{"formula": "Al3PAsSb(010)", "sg": "#8", "case": "6.1-Å-thick slab", "xc": "HSE06@PBE", "IP [eV]": 5.66}
{"formula": "In2GaSe3", "sg": "#1", "case": "atomically thin sheet, layer count 1", "xc": "PBE+D3(BJ)", "IP [eV]": 5.93}
{"formula": "rutile tin dioxide(001)", "sg": "#136", "case": "8.0-Å-thick slab", "measured": "SnO2 (P42/mnm): ionisation energy 7.9 eV", "xc": "LDA", "IP [eV]": 6.60}
{"formula": "RbNaClI", "sg": "P4mm", "case": "(110) surface, 12.9 Å film", "xc": "PBEsol", "IP [eV]": 5.75}
{"formula": "Y2GaAlN4(010)", "sg": "#8", "case": "7.0-Å-thick slab", "xc": "HSE06@PBE", "IP [eV]": 4.41}
{"formula": "GaAlNAs(11-20)", "sg": "#156", "case": "5.4-Å-thick slab", "xc": "PBEsol", "IP [eV]": 5.10}
{"formula": "ordered W0.5Mo0.5Te2", "case": "atomically thin sheet", "xc": "PBEsol", "IP [eV]": 4.85}
{"formula": "CdO", "sg": "F-43m", "case": "(110) surface, 9.1 Å film", "xc": "RPBE+D3", "IP [eV]": 5.52}
{"formula": "CaF2 (calcium fluoride)", "case": "thin (111)-oriented layer, around 13 angstroms thick, outermost fluorine swapped out for bromine", "xc": "HSE06@PBE", "IP [eV]": 8.34}
{"formula": "CaFI(11-20)", "sg": "#194", "case": "8.3-Å-thick slab", "xc": "PBE", "IP [eV]": 5.80}
{"formula": "zinc-blende Si0.5Ge0.5(110)", "case": "slab thickness 5.9 Å, H-passivated", "xc": "HSE06@PBE", "IP [eV]": 5.03}
{"formula": "In3Al2GaSe6", "case": "atomically thin sheet", "xc": "PBE", "remark": "doubtful", "IP [eV]": 5.66}
{"formula": "ordered Sb2Se1.5Te1.5", "case": "atomically thin sheet", "xc": "PBEsol+D3(BJ)", "remark": "doubtful", "IP [eV]": 4.51}
{"formula": "wurtzite zinc telluride(11-20)", "case": "4.4-Å-thick slab", "measured": "ZnTe (cubic): ionisation energy 5.76 eV (298 K, photoelectric threshold)", "xc": "PBE", "IP [eV]": 5.63}
{"formula": "AgP2BiSe6", "case": "atomically thin sheet", "xc": "HSE06", "remark": "doubtful", "IP [eV]": 6.44}
{"formula": "SrCO3 (strontium carbonate)", "sg": "#62", "case": "(110) face, 11.2-Å-thick slab", "xc": "PBE", "IP [eV]": 5.57}
{"formula": "LaSO(110)", "sg": "#64", "case": "5.4-Å-thick slab", "xc": "r2SCAN", "IP [eV]": 4.18}
{"formula": "monoclinic indium monoselenide", "case": "atomically thin sheet, 3-layer slab", "xc": "PBEsol+D3", "IP [eV]": 5.50}
{"formula": "chalcopyrite zinc tin phosphide(110)", "sg": "#122", "case": "8.0-Å-thick slab", "measured": "ZnSnP2 (I-42d): ionisation energy 5.2 eV", "xc": "PBEsol", "IP [eV]": 5.17}
{"formula": "MgO", "sg": "Fm-3m", "case": "(110) surface, 8.9 Å film", "measured": "MgO (Fm-3m): ionisation energy 9.1 eV (UPS)", "xc": "r2SCAN", "IP [eV]": 4.84}
{"formula": "2H-WSSe", "case": "atomically thin sheet, 3-layer slab", "xc": "revTPSS", "remark": "doubtful", "IP [eV]": 3.81}
{"formula": "Janus SnSSe", "sg": "#156", "case": "atomically thin sheet, 3-layer slab", "xc": "revPBE+D3(BJ)", "remark": "doubtful", "IP [eV]": 5.54}
{"formula": "wurtzite indium nitride(11-20)", "case": "10.6-Å-thick slab", "xc": "PBE", "IP [eV]": 5.29}
{"formula": "ScCuTe2(11-20)", "sg": "#156", "case": "8.5-Å-thick slab", "xc": "HSE03", "IP [eV]": 5.30}
{"formula": "lonsdaleite (C)", "sg": "P63/mmc", "case": "(10-11) surface, 8.7 Å film, hydrogen-capped", "xc": "PBEsol+D3", "IP [eV]": 3.34}
{"formula": "Cs2ZrI6", "sg": "Fm-3m", "case": "(111) surface, 13.3 Å film", "xc": "PBE", "IP [eV]": 5.44}
{"formula": "theta-alumina(001)", "sg": "#12", "case": "10.9-Å-thick slab", "xc": "PBE+D3", "IP [eV]": 6.62}
{"formula": "layered hexagonal aluminum nitride(10-10)", "case": "11.5-Å-thick slab", "measured": "AlN (P63mc): ionisation energy 9.5 eV (air-exposed epitaxial film, unchanged after sputter and anneal, synchrotron ARUPS)", "xc": "PBE", "IP [eV]": 4.66}
{"formula": "MgHgZnTe3(11-20)", "sg": "#156", "case": "9.0-Å-thick slab", "xc": "HSE06@PBE", "IP [eV]": 5.75}
{"formula": "ordered GaP0.5Sb0.5(100)", "sg": "#31", "case": "8.3-Å-thick slab", "xc": "PBE+D3(BJ)", "IP [eV]": 5.11}
{"formula": "ordered GaP0.5As0.5(11-20)", "sg": "#156", "case": "5.9-Å-thick slab", "xc": "LDA", "IP [eV]": 5.56}
{"formula": "CaMg2Bi2(11-20)", "sg": "#164", "case": "9.6-Å-thick slab", "xc": "PBE", "IP [eV]": 4.12}